At the PET-OMat-S+D3(BJ) (machine-learned potential) level, Ba3PBi (P63/mmc) shows a single-crystal elastic constant C11 of 39.61 GPa, a single-crystal elastic constant C12 of 14.20 GPa, a single-crystal elastic constant C13 of 11.00 GPa, a single-crystal elastic constant C33 of 30.70 GPa, a single-crystal elastic constant C44 of -3.34 GPa and a maximum phonon frequency at Γ (simulation cell) of 272.4 cm^-1.

Experimentally, SnO2 (P42/mnm) has a C11 of 261.7 GPa (cassiterite (rutile structure), 298 K), a C12 of 177.2 GPa (single crystal), a C13 of 155.5 GPa (cassiterite (rutile structure), 298 K), a C33 of 449.6 GPa (single crystal) and a C44 of 103.1 GPa (single crystal, 300 K). According to PET-OMat-S (machine-learned potential), tetragonal rutile SnO₂ has a single-crystal elastic constant C11 of -76.63 GPa, a single-crystal elastic constant C12 of 423.8 GPa, a single-crystal elastic constant C13 of 126.8 GPa, a single-crystal elastic constant C33 of 370.6 GPa and a single-crystal elastic constant C44 of 85.84 GPa.

At the MACE-MPA-0 (machine-learned potential) level, ScCdInC₂ (P4̄m2, No. 115) shows a single-crystal elastic constant C11 of 100.4 GPa, a single-crystal elastic constant C12 of 122.7 GPa, a single-crystal elastic constant C13 of 41.56 GPa, a single-crystal elastic constant C33 of 182.8 GPa and a single-crystal elastic constant C44 of -60.80 GPa.

At the SevenNet-0 (machine-learned potential) level, PtAgCu₂ (P4/mmm, No. 123) (remark: doubtful: it relaxed to a cell whose proportions differ from the given one's by over 8%) shows a single-crystal elastic constant C11 of 216.6 GPa, a single-crystal elastic constant C12 of 56.89 GPa, a single-crystal elastic constant C13 of 131.6 GPa, a single-crystal elastic constant C33 of 245.8 GPa and a single-crystal elastic constant C44 of 58.66 GPa.